{"compound": "Ge2SeS", "space_group": "P21/m", "method": "optB86b-vdW", "calculated Eg [eV]": 0.92, "lab value": "Ge2SeS (alloy, Pnma): band gap = 1.38 eV (polarised absorption and photoreflectance)"}
{"compound": "Sr(NO₃)₂", "space_group": "Pa3̄", "method": "HSE06", "calculated Eg [eV]": 5.98}
{"compound": "Nd₃Ni₂Sb₃O₁₄", "space_group": "C2", "method": "r²SCAN+U", "remark": "4f levels left out", "calculated Eg [eV]": 2.75}
{"compound": "BaY2(O2)F6", "space_group": "C2/m", "method": "HSE06", "calculated Eg [eV]": 5.06}
{"compound": "FeTiO3", "space_group": "Pna21", "method": "r²SCAN+U", "calculated Eg [eV]": 1.72}
{"compound": "NiTi₂O₅", "space_group": "C2/c", "method": "HSE06", "calculated Eg [eV]": 3.50}
{"compound": "Be₄Pd₂Se₅S", "space_group": "P4̄m2", "system": "start: HSE06", "method": "GW (G0W0 from HSE06)", "calculated Eg [eV]": 1.97}
{"compound": "Cs₄Te₃SeS₂", "space_group": "P1", "method": "DD-r²SCANH with spin-orbit coupling", "calculated Eg [eV]": 2.09}
{"compound": "CaMg₅Bi₄", "space_group": "P3̄m1", "method": "HSE06", "remark": "without spin-orbit coupling", "calculated Eg [eV]": 0.55}
{"compound": "BONH₂", "space_group": "P2₁/c", "method": "HSE06+D3", "calculated Eg [eV]": 6.05}
{"compound": "WBSe₃", "space_group": "R3̄m", "method": "DD-r²SCANH with spin-orbit coupling", "calculated Eg [eV]": 1.72}
{"compound": "Cs₂Ge₄O₉", "space_group": "P6₃/m", "method": "r²SCANh", "calculated Eg [eV]": 4.53}